Simulation summary

| Formula | Symmetry | System | Theory | Remark | Calculated band gap [eV] | measured |
|---|---|---|---|---|---|---|
| ZnSi3C2N2 | P-4m2 | - | DFT (r2SCAN) | - | 2.29 | - |
| BiHgO2I | Pnma | - | hybrid DFT (HSE06) | - | 2.36 | - |
| B2 YIr | Pm-3m | - | DFT (r2SCAN) | - | 0.00 | - |
| RbCu2VS4 | Ama2 | - | hybrid DFT (HSE06) | - | 2.12 | band gap = 1.45 eV (optical measurement) |
| sodium lithium copper oxide NaLi2Cu3O6 | C2/m | - | hybrid DFT (HSE06) | - | 2.45 | - |
| Nd(OH)3·H2O | Pnma | - | DFT-PBEsol | 4f levels left out | 4.08 | - |
| Mg2PCl | R-3m | - | hybrid DFT (HSE06) | - | 1.97 | - |
| 3R-copper gallium oxide | - | - | an optimally tuned hybrid with spin-orbit coupling | - | 2.98 | band gap = 2.55 eV (powder, optical absorption) |
| RbP3O8 | P1 | - | DD-r2SCANH with spin-orbit coupling | - | 10.35 | - |
| thallium lanthanum oxide TlLaO3 | P21/m | - | hybrid DFT (HSE06) | - | 2.58 | - |
| cubic caesium cadmium chloride | - | - | DFT-PBE | - | 1.72 | CsCdCl3 (P63/mmc): optical gap = 4.75 eV (optical absorption) |
| Ba2CdO2S | R3m | - | DD-r2SCANH with spin-orbit coupling | - | 3.83 | - |
| nickel selenate | Cmcm | - | PBE+U | - | 2.44 | - |
| Ir4PbB4 | P42/n | - | DFT-PBE | - | 0.00 | - |
| ordered Hg0.5Cd0.5Se | C2/c | start: r²SCAN | GW (G₀W₀@r2SCAN) | - | 1.89 | - |
| defect chalcopyrite zinc indium selenide | - | - | hybrid DFT (HSE06) | - | 1.94 | band gap = 1.82 eV |